Calculated properties

Compound, Space group, System, Functional, Remark, Result, measured
monoclinic C5H5BO4, P21/c, -2.4% biaxial strain in the (001) plane, HSE06+D3(BJ), -, me* 4.42 m₀, -
rhombohedral B1 Be2 F2 K1 O3, R32, -, SevenNet-l3i5 (machine-learned potential), -, average volume per atom 12.4 Å³/atom, volume 11.78 Å³/atom (diffraction)
rhombohedral In3 Te4, R-3m, -1.5% uniaxial strain along [0001], r²SCAN+D3(BJ), -, mean transverse strain ε_trans 0.278 %, -
trigonal ordered Zr0.2Ti0.8Se2, P-3m1, at 4 GPa, GFN1-xTB (tight binding), doubtful: it relaxed to a cell whose proportions differ from the given one's by over 8%, average volume per atom 18.9 Å³/atom, -
trigonal Ca6 Ir1 O1, P-31m, -, HSE06, -, formation energy from the elements -0.66 eV/atom, -
TiGeO4, I41/amd, -, PET-OMat-S+D3(BJ) (machine-learned potential), -, elastic modulus C44 76.29 GPa; Poisson's ratio (Voigt–Reuss–Hill average) 0.349; isotropic aggregate VP 7.932 km s⁻¹; transverse wave speed cT in a polycrystalline solid 3.820 km s⁻¹; elastic Debye temperature θD 581.7 K, -
rhombohedral Ir1 Pd3 Y2, R-3m, -, r2SCAN, -, lattice parameter along the a axis 5.333 Å; unit-cell edge length c 13.43 Å; ρ_calc 10.38 g/cm³; nearest-neighbor distance averaged over all atoms 2.828 Å; min. Ir–1NN distance 2.716 Å; longest Ir–neighbour distance in the first coordination sphere 2.716 Å, -
trigonal Cl6 Ir1 Li1 Rb1, P312, on the lattice of CsLiIrCl6, PBEsol, -, nearest-neighbor distance averaged over all atoms 2.461 Å; average nearest-neighbor distance at the 6-coordinate Rb site 3.383 Å, -